Calculated properties

Crystal	Space group	Theory	Remark	Calculated E_gap [eV]	experimental value
Sr2Ir3AgSb4	P-4m2	r²SCAN	-	0.00	-
Sr3YRhO6	R-3c	HSE	-	4.08	-
Tl3Ba2PaO6	C2/m	HSE	-	2.86	-
Ca4Sb2Te	I-42d	HSE	-	1.87	-
ErAu2	I4/mmm	r²SCAN	4f levels left out	0.00	-
Ti2RuRh	Fm-3m	r²SCAN	-	0.00	-
Cs4CdNi3F12	R-3m	HSE	-	5.90	-
C10H20O6	P21	r²SCAN+rVV10	-	5.94	-
La6NiRhIn2	P-1	r²SCAN	-	0.00	-
Ag2Cu4F9	C2/c	HSE	-	0.00	-
Cu3SbSe4	P-43m	r²SCAN	-	0.00	Cu3SbSe4 (I-42m): band gap 0.31 eV
Pb2PdO6	Pnnm	HSE	-	1.65	-
Na3Cd2PdO6	C2/m	HSE	-	0.00	-
C15H17F2NO	P-1	HSE	-	4.62	-
AgGaP2O7	P21/c	r²SCAN	-	3.53	-
MgCuP	Pnma	HSE	-	0.49	-
Sr3InN3	P63/m	HSE	-	1.17	-
antifluorite sodium telluride	-	HSE	-	2.93	-
Ca2BiSbO6	R3	HSE	-	3.64	-
Ba2Mn5Ge4	C2/m	r²SCAN	-	0.00	-
TlMnMoF6	P-31c	HSE	-	4.03	-
AmAtF	P4/nmm	HSE	-	1.97	-
Ag2Cr2TiS6	P-31m	r²SCAN	-	0.76	-
AgBiCuF6	C2/c	r²SCAN+U	-	1.64	-